Simulation summary

SnSi3 (Pmma), (100) surface, 5.9 Å film, hydrogen-capped by PBEsol -> conduction band minimum below the vacuum level 3.59 eV
orthorhombic ZnSiN2, (100)-oriented surface, thickness t = 13.1 Å by AM05 -> conduction band minimum below the vacuum level 3.26 eV
SnGeS2Se2 (P2/m), sheet, 2 layers by HSE03 -> conduction band minimum below the vacuum level 5.42 eV
hexagonal-diamond Ge (P63/mmc), (11-20) surface, 10.0 Å film, hydrogen-capped by PBEsol -> conduction band minimum below the vacuum level 3.38 eV
ZnWO4, (001) film, about 7 Å thick, with Se for the outermost O by PBEsol -> conduction band minimum below the vacuum level 4.43 eV
orthorhombic ZnGeN2 (Pna21), (010) surface, 16.2 Å film by PBE -> conduction band minimum below the vacuum level 4.44 eV
rhombohedral Al4C3, (11-20)-oriented surface, thickness t = 8.3 Å by WC -> conduction band minimum below the vacuum level 3.79 eV
beta-Ge3N4, (0001)-oriented surface, thickness t = 6.2 Å by HSE06 -> conduction band minimum below the vacuum level 4.85 eV
beta-Si3N4 (P63/m), (0001)-oriented surface, thickness t = 7.3 Å by r2SCAN+rVV10 -> conduction band minimum below the vacuum level 3.75 eV; vs observed: Si3N4 (amorphous): electron affinity 2 eV
rutile TiO2 (P42/mnm), (001) surface, 5.9 Å film by PBEsol -> conduction band minimum below the vacuum level 4.08 eV; vs observed: TiO2 (rutile, P42/mnm): electron affinity 4 eV (single crystal, vacuum-reduced n-type, derived using Au work function 4.9 eV, Au Schottky barrier height)
Ga2S2Se (Imm2), (100)-oriented surface, thickness t = 5.6 Å by HSE06@PBE -> conduction band minimum below the vacuum level 3.96 eV
MnReS4 (P-1), 2D sheet, thickness of 2 layers by PBE+D3(BJ) (remark: doubtful) -> conduction band minimum below the vacuum level 4.80 eV
Ca3In2As4 (Pnnm), (001)-oriented surface, thickness t = 8.7 Å by PBEsol -> conduction band minimum below the vacuum level 3.66 eV
Cd2Zn2SeTe3 (R3m), (11-20)-oriented surface, thickness t = 8.9 Å by PBE -> conduction band minimum below the vacuum level 3.94 eV
rock-salt RbF (Fm-3m), (001) surface, 16.8 Å film by HSE06@PBE -> conduction band minimum below the vacuum level 0.65 eV
AlSb (F-43m), (110)-oriented surface, thickness t = 8.8 Å by r²SCAN -> conduction band minimum below the vacuum level 4.04 eV; vs observed: electron affinity 3.6 eV ((110) face, photoelectric threshold minus the band gap)
KAlMo2O8 (P-3m1), (10-10)-oriented surface, thickness t = 4.9 Å by r²SCAN -> conduction band minimum below the vacuum level 5.96 eV
matlockite-type SrFBr (P4/nmm), (100) surface, 6.3 Å film by PBE0@PBE -> conduction band minimum below the vacuum level 1.16 eV
ordered W0.5Mo0.5Te2 (Pmma), 2D sheet, thickness of 3 layers by HSE06@PBE -> conduction band minimum below the vacuum level 3.51 eV
C, substitutional O (O_C) in a sheet, sublattice concentration 1/32 by PBE -> conduction band minimum below the vacuum level 3.41 eV
ordered AlTe0.5Se0.5, neutral Se-site vacancy (V_Se) in a sheet, supercell size: 36 atoms by PBEsol (remark: doubtful) -> conduction band minimum below the vacuum level 4.30 eV
YNbO4 (P21), (100) surface, 15.3 Å film by PBE -> conduction band minimum below the vacuum level 4.30 eV
ordered Ga0.4Al0.6As (Cm), (11-20)-oriented surface, thickness t = 6.0 Å by PBEsol -> conduction band minimum below the vacuum level 5.04 eV
Bi2Sb4Se3Te6 (C2/m), 2D sheet, thickness of 2 layers by PBEsol+D3(BJ) -> conduction band minimum below the vacuum level 4.31 eV